Task: estimate the WC result for Zr6MnPb2 (space group P-62m).
Answer: near-Fermi-level density of states (DOS, window half-width ≈ 0.4 eV) 1.074 states/eV per atom

Q: What does DFT-r2SCAN give for Ge_Sb (site 1 of 5) in Ga₅Al₂As₂Sb₅ (space group P1, #1) (1 of 10 replaced)?
A: The lattice constant a is 4.218 Å, the cell length b is 5.966 Å, the c-axis lattice parameter is 15.31 Å, the mean dopant–neighbour distance over the 4 closest atoms is 2.455 Å and the per-atom volume change ΔV/V0 is -1.676 %.

Q: What does vdW-DF give for a (110) slab of Sr₂Sn₂Bi (space group Cmmm, #65) (8.7 Å thick film)?
A: The near-Fermi-level density of states (DOS, window half-width ≈ 0.2 eV) is 0.582 states/eV per atom.

Q: What does r2SCAN-L give for La_Ga⁰ in LaIr₂Ga₂ (space group I4/mmm, #139) (25-atom host supercell)?
A: The near-Fermi-level density of states (DOS, window half-width ≈ 0.4 eV) is 0.427 states/eV per atom.

Q: What does r2SCAN+SOC give for Sr4Sn2Bi5 (space group P2/m)?
A: The E_form is -0.69 eV atom⁻¹.

Q: What does DFT-HSE06 give for scheelite-type holmium vanadate (remark: doubtful: the gap is so narrow that the bands may be crossed or inverted)?
A: The calculated band gap Eg is 0.12 eV.
In the lab, HoVO4 (I41/amd) shows a band gap of 3.79 eV (optical absorption).

Q: What does DFT-HSE06 give for MgCd₇Si₄ (space group P-43m, #215) (remark: doubtful: it includes the strain energy of another functional's geometry)?
A: The alloy formation enthalpy from the Fm-3m parent compounds Mg₂Si and Cd₂Si is -5.673 meV atom⁻¹.

Q: What does DFT-PBEsol give for V_Ru⁰ in RuIr₃ (space group C2/m, #12) (32-atom host supercell)?
A: The near-Fermi-level density of states (DOS, window half-width ≈ 0.4 eV) is 0.923 states/eV per atom.